At the r2SCAN+U level, monoclinic CuMn$_{2}$Cl$_{6}$ (space group C2/m, monoclinic) shows a mean atomic volume of 21.2 Å³ per atom.
According to HSE06 hybrid DFT, monoclinic Ca$_{2}$BeF$_{6}$ (space group C2, monoclinic) has a mean atomic volume of 12.5 Å³ per atom.
At the r2SCAN meta-GGA level, beta-platinic oxide (space group Pnnm, orthorhombic) shows a net spin moment of 0.00 μB per atom.
According to r2SCAN meta-GGA, CrGeO4 (space group I41md) has a net spin moment of 0.33 μB per atom.
According to GGA-PBE, trigonal BiCrTeO$_{6}$ (space group P$\bar{3}$1c, trigonal) has a largest atomic magnetic moment of 2.27 Bohr magnetons, a magnetization of 0.00 T and a ferromagnetic stabilization energy relative to the lowest competing magnetic order of -26 meV per magnetic atom.
At the r2SCAN meta-GGA level, tetragonal SrNi$_{2}$As$_{2}$ (space group I4/mmm, tetragonal) shows a D$_{calc}$ of 6.46 g/cm3, an E$_{compound}$ − E$_{competing}$ phases of -10 meV/atom, a cohesive energy of 4.10 eV atom⁻¹ and an electronic density of states at the Fermi level N(E$_{F}$) of 0.63 per eV per atom.
According to RPBE, orthorhombic Ni$_{3}$Sb (space group Pmmn, orthorhombic) (compare: mixture) has a GGA-RPBE atomic volume of 13.33 Å³ per atom and an energy of formation E$_{f}$ at the RPBE level of -0.117 eV atom⁻¹. Measurements on Ni3Sb (Pmmn) find a volume of 13.02 Å³/atom (diffraction) and a formation enthalpy of -75.3 kJ/mol, or -0.195 eV/atom (δ).
According to GGA-PBE, tetragonal Rb$_{2}$VCl$_{6}$ (space group I4/mmm, tetragonal) has a net spin moment of 0.11 μB per atom.
At the r2SCAN+rVV10 level, triclinic Pb(AsF$_{6}$)F (space group P$\bar{1}$, triclinic) shows an average potential for lithium uptake down to 1.5 V of 3.23 V, a gravimetric Li capacity (1.5 V lower cut-off) of 452 mAh/g and a relative volume change upon reaction with lithium down to 1.5 V of 45 %.
At the HSE06 hybrid DFT level, KScTe2 (space group R-3m) shows a computed E$_{gap}$ of 1.56 eV.
According to r2SCAN meta-GGA, Sm2Au9In3 (space group P-4m2) has a ΔH$_{f}$ of -0.53 eV atom⁻¹.
According to GGA-PBE, orthorhombic La$_{2}$SnS$_{5}$ (space group Pbam, orthorhombic) has a net spin moment of 0.00 μB per atom.